DFT results

In$_{3}$Ga$_{3}$AlSb$_{7}$ in R3m, #160 | HSE12 | calculated smallest direct gap 0.573 eV
ordered Mg$_{0.25}$Zn$_{0.75}$Te in P-43m, #215 | PBEsol+D3 | calculated band gap 1.3 eV; vs expt.: Mg0.25Zn0.75Te (alloy, F-43m): band gap 2.4 eV (UV-vis-NIR transmittance)
Cs$_{2}$Mg$_{2}$PBi in P4mm, #99 | DFT (PBEsol) | volume 32 Å³ per atom
Sr$_{3}$NF$_{3}$ in P2$_{1}$/m, #11, in the Ba$_{3}$NF$_{3}$ lattice | PET-MAD-S 1.6 (machine-learned potential) | lowest optical phonon at the zone centre (negative if imaginary) -53.34 cm⁻¹
WTiSiC3 in P3m1 | optB88-vdW | formation energy 0.0 eV per atom
chalcopyrite CuInTe$_{2}$, -3% uniaxial strain parallel to [100] | r2SCAN+SOC | calculated band gap 0.2 eV; vs expt.: unstrained CuInTe2 (chalcopyrite, I-42d): band gap 0.95 eV (298 K)
TaMo$_{2}$W$_{3}$ in P4/mmm, #123 | DFT (PBEsol) | bulk modulus 289 GPa
EuLiSF in P4/nmm, #129 | HSE06 hybrid DFT | bulk modulus 53 GPa
ZrAlC$_{2}$ in P4/mmm, #123 | HISS+SOC | calculated band gap 0.0 eV
ordered Cd$_{0.4}$Zn$_{0.6}$S$_{0.6}$Te$_{0.4}$ in R3m, #160 | r2SCAN meta-GGA | lowest optical phonon at the zone centre (negative if imaginary) 25.75 cm⁻¹ | mean lattice thermal conductivity at 300 K 3.319 W/(m K) | lattice thermal conductivity across the c axis at 300 K 3.889 W/(m K) | mean lattice thermal conductivity at 300 K with a single isotope of each element 3.377 W/(m K)
MgRhF$_{6}$ in R-3, #148 | DFT (PBEsol) | lowest optical phonon at the zone centre (negative if imaginary) 112.8 cm⁻¹
1T-HfSe2 in P-3m1, +1.5% shear strain between [1-100] and [0001] | DFT-LDA (remark: without LO-TO splitting) | highest zone-center phonon 220 cm⁻¹
TaNb$_{5}$S$_{6}$ in P-31m, #162, +2% (0001) biaxial strain | MACE-MPA-0 (machine-learned potential) (remark: without LO-TO splitting) | highest zone-center phonon 371 cm⁻¹
Co4Si in I4/m | MACE-MPA-0 (machine-learned potential) | bulk modulus 214 GPa
CaTl$_{2}$SiSe$_{4}$ in I-42m, #121 | r2SCAN meta-GGA | electron effective mass 0.46 electron masses
La2AlSn in Amm2 | HSE06 hybrid DFT (remark: without LO-TO splitting) | highest zone-center phonon 251 cm⁻¹
ordered ScIn$_{0.75}$Ga$_{0.25}$O$_{3}$ in P-1, #2 | DD-RSH-CAM | calculated band gap 5.8 eV
Ni5Al3 in Cmmm, +1% biaxial strain in the (010) plane | optB88-vdW | volume 12 Å³ per atom
TlSbF6 in R-3 | HSE06 hybrid DFT | bulk modulus 10 GPa
Sn2GeSi in Pmm2 | DFT (PBEsol) | transverse speed of sound in a polycrystal 2.482 km/s | elastic Debye temperature 271.7 K
ordered CdS$_{0.75}$Te$_{0.25}$ in Amm2, #38 | HSE06 hybrid DFT | volume 28 Å³ per atom
CoNiGa$_{2}$ in P4/mmm, #123 | rev-vdW-DF2 | magnetic moment 0.2 μB per atom
VIr2Zn in P4/mmm, +1% biaxial strain in the (001) plane | r2SCAN+rVV10 | density of states within about 0.2 eV of the Fermi level 0.734 states/eV per atom | mean Fermi velocity 4.857 10⁵ m/s
TaRu$_{4}$Al$_{3}$ in Pmmm, #47 | r2SCAN meta-GGA | phonon-limited resistivity at 300 K 12 μΩ cm